How well do first-principles methods describe Ca4In2N (I41/amd)?

Lattice constant a. In the lab it is 4.911 Å (powder diffraction). Calculations give 4.855 Å with DFT-PBEsol.

Lattice constant c. In the lab it is 29.077 Å (powder diffraction). Calculations give 28.66 Å with DFT-PBEsol.